First-principles data

We ran r2SCAN+rVV10 on hexagonal Ti₆AlSn in P6̄m2 and found that its net magnetic moment is 0.00 μB per atom.
We ran DFT-r2SCAN on a (1 1 0) slab of cubic ZrB₁₂ in Fm3̄m and found that its adsorption energy of whole N2 in r2SCAN is -0.95 eV.
We ran DFT-r2SCAN on TiTa2C2 in C2/c and found that its net magnetic moment is 0.00 μB per atom.
We ran r2SCAN+rVV10 on monoclinic Fe₂In₂S₅ in P2/c and found that its density is 4.37 g/cm³, its energy above competing phases is 100 meV/atom and its cohesive energy is 3.96 eV/atom.
We ran DFT-r2SCAN on a (0 0 1) slab of triclinic PrTi₆Sb₇O₂₄ in P1 and found that its surface energy is 0.78 J/m².
When rhombohedral CsCd(NO₂)₃ in R3 is calculated with r2SCAN+rVV10, the formation energy is -0.77 eV per atom.
In the lab, YCrO4 (I41/amd) shows a highest zone-centre phonon of 863.1 cm⁻¹ (powder, Raman). We ran r2SCAN+U on tetragonal YCrO₄ in I4₁/amd (remark: without LO-TO splitting) and found that its highest zone-center phonon frequency is 895 cm⁻¹.
When hexagonal Cu₅Si in P6̄2m is calculated with DFT-r2SCAN, the formation energy is -0.05 eV per atom.
When cubic Ni₂HfGe in Fm3̄m is calculated with DFT-r2SCAN, the density is 11.25 g/cm³, the energy above competing phases is 165 meV/atom, the cohesive energy is 5.37 eV/atom and the states at Fermi level is 0.44 per eV per atom.
We ran r2SCAN+rVV10 on a (1 0 5) slab of tetragonal BaSc₂O₂ in I4/mmm (remark: perhaps lowered by a distortion) and found that its surface energy is 0.79 J/m².
We ran DFT-r2SCAN on Hf4Al2CN in P-3m1 and found that its volume is 16.1 Å³ per atom.
We ran r2SCAN+rVV10 on monoclinic CuSbS₃ in P2₁/c and found that its net magnetic moment is 0.00 μB per atom.
When orthorhombic V₃C in Cmcm is calculated with DFT-r2SCAN, the shear modulus is 145 GPa and the Young's modulus is 366 GPa.
We ran HSEsol on cubic Y₇MoNi₈Bi₈ in F4̄3m and found that its net magnetic moment is 0.12 μB per atom.
We ran DFT-PBEsol on hexagonal CaAc₃ in P6₃/mmc and found that its density is 7.16 g/cm³, its energy above competing phases is 49 meV/atom and its states at Fermi level is 1.44 per eV per atom.
We ran r2SCAN, against HSE06's band edges on cadmium on the aluminum site in AlN and found that its defect's acceptor level, above the valence-band top is 1.33 eV and its defect's deepest level, from the nearer band edge is 1.33 eV.